Computed values

We ran HSE06 on hexagonal BaLiSi (space group P63/mmc) (on the lattice of BaZnSi) and found that its electronic DOS in a window of about ±0.2 eV centered on the Fermi energy is 0.556 states/eV per atom.
We ran PBEsol on cubic BaTiO3 (space group Pm-3m) and found that its total energy with respect to the Amm2 structure is 4.00 meV/atom.
Measurements on C14H14N4O6 (P-1) find a = 3.671, b = 7.603, c = 12.478 Å (single crystal, 100 K, single-crystal X-ray diffraction, on the paper's own axes). We ran r2SCAN+D3(BJ) on C14H14N4O6 (space group P-1) (-1.5% uniaxial strain along [100]) and found that its b-axis length is 7.443 Å, its c is 12.37 Å, its crystal density is 1.698 g cm⁻³, its mean nearest-neighbour (NN) spacing is 1.135 Å, its shortest bond length from O to its first coordination sphere is 1.239 Å and its longest O–X distance (X = first-shell neighbor) is 1.270 Å.
When MgIrLi2 (space group P4/mmm) is calculated with PBEsol, the total energy with respect to the I4/mmm structure is 21.10 meV/atom.
We ran rev-vdW-DF2 on HfTaSnSe6 (space group Cm) (at 4.5 GPa) and found that its electronic DOS in a window of about ±0.2 eV centered on the Fermi energy is 0.253 states/eV per atom.
We ran HSE06 on tetragonal Sr4In3AuN4 (space group I4mm) (+1.5% biaxial strain in the (001) plane, other dimensions held) and found that its calculated electronic band gap is 0.0 eV.
We ran r2SCAN+rVV10 on MnNiZn6 (space group I4/mmm) (at 12 GPa) and found that its net magnetization is 0.0 μB per atom.
We ran r2SCAN on rhombohedral Mo15Sn2Se19 (space group R-3c) (-1% biaxial strain in the (0001) plane) and found that its lattice constant a is 9.661 Å, its c is 59.22 Å, its crystal density is 6.613 g cm⁻³, its mean nearest-neighbour (NN) spacing is 2.572 Å, its shortest bond length from Se to its first coordination sphere is 2.529 Å and its longest Se–X distance (X = first-shell neighbor) is 2.779 Å.
When tetragonal Y2TaNbPb2 (space group P-4m2) is calculated with HSE03, the mean atomic volume is 24 Å3/atom.
Experiment gives Al (phase not stated) a band gap of 0 eV (a metal, no gap). When hcp Al (space group P63/mmc) is calculated with TPSS, the calculated electronic band gap is 0.0 eV.
We ran PBEsol+DMFT on Hf4FeCuP2 (space group Pm) (+3% uniaxial strain along [001], other dimensions held) and found that its largest local d moment surviving at long times in the paramagnet is 0.393 Bohr magnetons, its instantaneous d-shell moment (maximum over sites) is 1.780 Bohr magnetons and its quasiparticle mass renormalisation is 1.185.
When HfZrSbAs (space group P63mc) is calculated with PET-OMat-S (machine-learned potential), the mean atomic volume is 22 Å3/atom.